DFT results

Calculations on NiAs-type PtSb with DFT-LDA yield a density of states within about 0.2 eV of the Fermi energy of 0.484 states/eV per atom and an average vF of 7.369 10⁵ m/s.
Calculations on ZnNiLa2Sb4 (No. 115) (at 8 GPa) with r²SCAN yield a density of states within about 0.2 eV of the Fermi energy of 0.285 states/eV per atom.
With GGA-PBEsol, we obtain for NiRuGe (No. 194) a density of states within about 0.2 eV of the Fermi energy of 0.828 states/eV per atom.
Calculations on Pb3Si5 (Pmm2) with r²SCAN+rVV10 yield a density of states within about 0.2 eV of the Fermi energy of 0.207 states/eV per atom.
With DFT-LDA, we obtain for Ni2PdFe3 (No. 12) (+2% biaxial strain in the (001) plane) a density of states within about 0.2 eV of the Fermi energy of 0.937 states/eV per atom, a spin polarisation of the electronic states near the Fermi level of -50.37 % and a maximum spin magnetic moment on a single atom of 2.686 μB.
With r²SCAN, we obtain for Bi2In2Au (No. 107) a density of states within about 0.2 eV of the Fermi energy of 0.506 states/eV per atom.
Calculations on SnGe (No. 156) with MS2 yield a density of states within about 0.2 eV of the Fermi energy of 0.100 states/eV per atom.
With WC, we obtain for MnMg (Pm-3m) (remark: not the ground state; doubtful) a density of states within about 0.2 eV of the Fermi energy of 0.831 states/eV per atom, an average vF of 3.220 10⁵ m/s and a spin polarisation of the electronic states near the Fermi level of -32.53 %.
With GGA-PBE, we obtain for CrHf2Ta3Sb2 (No. 6) a density of states within about 0.2 eV of the Fermi energy of 0.833 states/eV per atom, a spin polarisation of the electronic states near the Fermi level of -31.24 % and a maximum spin magnetic moment on a single atom of 1.496 μB.
With DFT-LDA, we obtain for rock-salt titanium(III) nitride (No. 225) (-2% biaxial strain in the (001) plane) a density of states within about 0.2 eV of the Fermi energy of 0.378 states/eV per atom, an average vF of 7.612 10⁵ m/s, an energy difference ΔE with respect to the unstrained lattice of 20.30 meV/atom and an avg. in-plane stress (+ = tension) of -18.03 GPa.
With r²SCAN, we obtain for 1T-chromium diselenide (-1.5% biaxial strain in the (0001) plane) a density of states within about 0.2 eV of the Fermi energy of 0.466 states/eV per atom, an average vF of 4.760 10⁵ m/s, a spin polarisation of the electronic states near the Fermi level of 56.13 % and a maximum spin magnetic moment on a single atom of 2.811 μB.
With GGA-PBE, we obtain for β-tin Si (I41/amd) a density of states within about 0.2 eV of the Fermi energy of 0.356 states/eV per atom, an average vF of 12.77 10⁵ m/s, an intraband plasma frequency ωp (isotropic average) of 10.55 eV, a ħω_p,ab of 10.46 eV, a c-axis Drude plasma frequency of 10.74 eV and a ρ × λ (directional average) of 6.255 10⁻¹⁶ Ω m².
With GGA-PBEsol, we obtain for NiCoSi (No. 216) (on the lattice of PtNiSi) a density of states within about 0.2 eV of the Fermi energy of 1.812 states/eV per atom, an average vF of 1.739 10⁵ m/s, a spin polarisation of the electronic states near the Fermi level of -71.40 % and a maximum spin magnetic moment on a single atom of 1.563 μB.
With GGA-PBEsol, we obtain for WSiC2 (No. 186) (-3% biaxial strain in the (11-20) plane, other dimensions held) a density of states within about 0.2 eV of the Fermi energy of 0.442 states/eV per atom, an energy difference ΔE with respect to the unstrained lattice of 39.77 meV/atom and an avg. in-plane stress (+ = tension) of -19.47 GPa.
When unstrained SnMn3 (P63/mmc) is measured, the ordered moment is 3 μB (for Mn, by neutron diffraction). With GGA-PBE, we obtain for SnMn3 (No. 139) (+3.6% biaxial strain in the (001) plane) a density of states within about 0.2 eV of the Fermi energy of 0.652 states/eV per atom, an average vF of 2.624 10⁵ m/s, a spin polarisation of the electronic states near the Fermi level of -59.79 % and a maximum spin magnetic moment on a single atom of 3.119 μB.
With WC, we obtain for Bi2GaIn (No. 115) (remark: doubtful) a density of states within about 0.2 eV of the Fermi energy of 0.119 states/eV per atom.
With GGA-PBE, we obtain for InGa2N2Sb (Imm2) a density of states within about 0.2 eV of the Fermi energy of 0.173 states/eV per atom.
With AM05, we obtain for WZrC2 (No. 166) a density of states within about 0.2 eV of the Fermi energy of 0.283 states/eV per atom and an average vF of 6.023 10⁵ m/s.
Calculations on HgPbSe2 (No. 166) (at 1 GPa) with rSCAN yield a density of states within about 0.2 eV of the Fermi energy of 0.134 states/eV per atom.
Calculations on Pt2TaTe6 (No. 12) with GGA-PBEsol yield a density of states within about 0.2 eV of the Fermi energy of 0.508 states/eV per atom.
Calculations on NbTaHfC3 (No. 156) (-1% uniaxial strain along [0001]) with rev-vdW-DF2 yield a density of states within about 0.2 eV of the Fermi energy of 0.261 states/eV per atom, an energy difference ΔE with respect to the unstrained lattice of 1.682 meV/atom and a uniaxial tensile stress (negative in compression) of -4.745 GPa.
When NiO (Fm-3m) is measured, the ordered moment is 1.77 μB (for Ni). With revPBE, we obtain for NiO (Fm-3m) (remark: not the ground state) a density of states within about 0.2 eV of the Fermi energy of 0.353 states/eV per atom, an average vF of 2.707 10⁵ m/s, a spin polarisation of the electronic states near the Fermi level of 19.85 % and a maximum spin magnetic moment on a single atom of 1.568 μB.
With LAK, we obtain for CdBa2GeO5 (No. 25) a density of states within about 0.2 eV of the Fermi energy of 0.147 states/eV per atom.
With GGA-PBE, we obtain for Pd3Zn3SnGe (Pm) (+3.6% biaxial strain in the (001) plane) a density of states within about 0.2 eV of the Fermi energy of 0.319 states/eV per atom.